Computed values

| Compound | Symmetry | System | Theory | Remark | Result | observed |
|---|---|---|---|---|---|---|
| Mg3ZnO4 | P-43m | Ga substituting for Zn, 1 in 4 | mTASK | - | computed width of the largest electronic gap close to EF 4.457 eV; computed electronic gap between occupied and empty levels 0.000 eV | - |
| orthorhombic CN | #58 | nickel on the nitrogen site, 1 in every 24 substituted | DFT (PBEsol) | doubtful | computed width of the largest electronic gap close to EF 1.335 eV | - |
| double perovskite NaMgLaWO6 | #12 | lead on the sodium site, 1 in every 4 substituted | r2SCAN meta-GGA | - | computed width of the largest electronic gap close to EF 3.246 eV; computed electronic gap between occupied and empty levels 0.000 eV | - |
| Ruddlesden-Popper Ba2ZrO4 | - | gold on the zirconium site, 1 in every 5 substituted | HSE06 hybrid DFT | doubtful | computed width of the largest electronic gap close to EF 1.990 eV | - |
| orthorhombic Ca2CdAs2 (calcium cadmium arsenide) | #36 | neutral calcium vacancy defect (5-fold site), 30-atom simulation cell | r²SCAN+D3(BJ) | - | computed width of the largest electronic gap close to EF 1.376 eV; computed electronic gap between occupied and empty levels 0.000 eV | undoped Ca2CdAs2 (Cmc21): band gap 1.0 eV (UV/vis absorption) |
| zircon-type YVO4 | - | bismuth on the vanadium site, 1 in every 6 substituted | DSH+SOC | - | computed width of the largest electronic gap close to EF 5.367 eV; computed electronic gap between occupied and empty levels 5.367 eV | undoped YVO4 (I41/amd): band gap 3.78 eV (optical absorption) |
| tetragonal NaAlI4 (sodium aluminum iodide) | #82 | - | DFT (PBEsol) | - | computed width of the largest electronic gap close to EF 3.709 eV; computed electronic gap between occupied and empty levels 3.709 eV | - |
| monoclinic Ba2HfSe4 (barium hafnium selenide) | #11 | - | DD-RSH-CAM | - | computed width of the largest electronic gap close to EF 3.703 eV; computed electronic gap between occupied and empty levels 3.703 eV | - |
| orthorhombic MgCu2SiS4 | #31 | nickel on the silicon site, 1 in every 4 substituted | B1WC | - | computed width of the largest electronic gap close to EF 1.671 eV; computed electronic gap between occupied and empty levels 0.000 eV; total magnetic moment per cell 2 Bohr magnetons; maximum site-projected spin moment 1.326 Bohr magnetons | undoped MgCu2SiS4 (Pmn21): band gap 3.2 eV (powder, UV/Vis/NIR diffuse reflectance) |
| FrAuCl3 | I4/mmm | - | AM05 | - | computed width of the largest electronic gap close to EF 1.529 eV; computed electronic gap between occupied and empty levels 0.907 eV | - |
| orthorhombic CsMgAgS2 (cesium magnesium silver sulfide) | #67 | neutral magnesium-on-silver antisite defect, 30-atom simulation cell | DFT (PBEsol) | doubtful: the moment doesn't fit the electron count, so bands are partly filled on this k-mesh | computed width of the largest electronic gap close to EF 2.226 eV; computed electronic gap between occupied and empty levels 0.000 eV | - |
| orthorhombic LaYO3 | - | cerium on the lanthanum site, 1 in every 8 substituted | HSE06 hybrid DFT | doubtful | computed width of the largest electronic gap close to EF 4.053 eV | - |
| Rb2ThPbS4 | P2/m | - | DFT (PBEsol) | - | computed width of the largest electronic gap close to EF 1.807 eV; computed electronic gap between occupied and empty levels 1.807 eV | - |
| rock-salt GaN | #225 | - | HSE06 hybrid DFT | - | computed width of the largest electronic gap close to EF 1.938 eV; computed electronic gap between occupied and empty levels 1.938 eV | GaN (wurtzite, P63mc): band gap 3.44 eV (300 K) |
| monoclinic Bi2Sb2S3Te3 | #12 | neutral tellurium vacancy defect (6-fold site), 30-atom simulation cell | TASK | - | computed width of the largest electronic gap close to EF 0.428 eV; computed electronic gap between occupied and empty levels 0.000 eV | - |
| trigonal Sn2PtSe6 (tin platinum selenide) | #162 | phosphorus on the selenium site, 1 in every 18 substituted | B3LYP | doubtful | computed width of the largest electronic gap close to EF 0.982 eV | - |